{"compound": "tetragonal K2PdBr4 (dipotassium tetrabromopalladate)", "space_group": "I4/mmm, No. 139", "method": "PW91", "remark": "doubtful", "density of states within about 0.2 eV of the Fermi level [states/eV per atom]": 0.210}
{"compound": "monoclinic W3Ag", "space_group": "P2/m, No. 10", "system": "-3% uniaxial strain along [010], other dimensions held", "method": "GGA-PBE", "density of states within about 0.2 eV of the Fermi level [states/eV per atom]": 0.654, "energy relative to the unstrained cell [meV/atom]": 19.28, "uniaxial stress, positive in tension [GPa]": -12.75}
{"compound": "orthorhombic Ni3Cu3Sn2", "space_group": "Pmm2, No. 25", "method": "GGA-PBE", "density of states within about 0.2 eV of the Fermi level [states/eV per atom]": 0.507}
{"compound": "Sr2HfSnO6", "space_group": "Fm-3m", "method": "GGA-PBE", "volume [Å³/atom]": 14}
{"compound": "SnSi2", "space_group": "I4/mmm", "method": "PET-OMat-S (machine-learned potential)", "volume [Å³/atom]": 20}
{"compound": "rhombohedral GeSn2N4", "space_group": "R3m, No. 160", "method": "rev-vdW-DF2", "formation energy [eV/atom]": 0.2}
{"compound": "Fe2Co2Pd3Ni", "space_group": "P2/m", "system": "+0.8% biaxial strain in the (001) plane", "method": "GGA-PBE", "volume [Å³/atom]": 13}
{"compound": "orthorhombic TaNbO5", "space_group": "Pmn2_1, No. 31", "system": "+2.4% biaxial strain in the (001) plane", "method": "HSE06@PBE", "computed smallest direct gap [eV]": 4.909}
{"compound": "InAlN2", "space_group": "P-6m2", "system": "at 8 GPa", "method": "SCAN", "mean electron effective mass [m_e]": 0.18}
{"compound": "monoclinic Cd3ZnS2Se2", "space_group": "Pm, No. 6", "system": "+0.75% uniaxial strain along [010]", "method": "Stillinger-Weber (force field)", "energy relative to the unstrained cell [meV/atom]": 0.407, "uniaxial stress, positive in tension [GPa]": 0.693}
{"compound": "hexagonal NbSnS2", "space_group": "P6_3/mmc, No. 194", "method": "r²SCAN", "volume [Å³/atom]": 21, "expt.": "volume = 20.78 Å³/atom (diffraction)"}
{"compound": "trigonal TaSi4C5", "space_group": "P3m1, No. 156", "method": "PET-OMat-S (machine-learned potential)", "elastic constant C44 [GPa]": 80.49, "Poisson's ratio (Hill average)": 0.244, "longitudinal speed of sound in a polycrystal [km/s]": 8.398, "transverse speed of sound in a polycrystal [km/s]": 4.888, "elastic Debye temperature [K]": 720.6}
{"compound": "orthorhombic VCoSi", "space_group": "Pnma, No. 62", "system": "-2% biaxial strain in the (100) plane", "method": "CHGNet 0.3.0 (machine-learned potential)", "volume [Å³/atom]": 12, "expt.": "unstrained VCoSi (Pnma): volume = 12.23 Å³/atom (293 K, diffraction)"}
{"compound": "Hg2SnSe2Te", "space_group": "Imm2", "system": "on the lattice of Pb2SnSe2Te", "method": "GGA-PBEsol", "density of states within about 0.2 eV of the Fermi level [states/eV per atom]": 0.366}
{"compound": "cubic NiFe", "space_group": "Pm-3m, No. 221", "method": "WC", "density of states within about 0.2 eV of the Fermi level [states/eV per atom]": 1.606, "mean Fermi velocity [10⁵ m/s]": 2.411, "spin polarisation near the Fermi level [%]": -81.14, "largest spin moment on one atom [μB]": 2.739, "expt.": "Fe0.5Ni0.5 (alloy, Fm-3m): ordered moment = 2.54 μB (single crystal, for Fe, 300 K, disordered, neutron scattering)"}
{"compound": "tetragonal Li3PS4 (lithium tetrathiophosphate)", "space_group": "I-42m, No. 121", "system": "at 5 GPa", "method": "GGA-PBE", "lowest optical phonon at the zone centre (negative if imaginary) [cm⁻¹]": 83.45}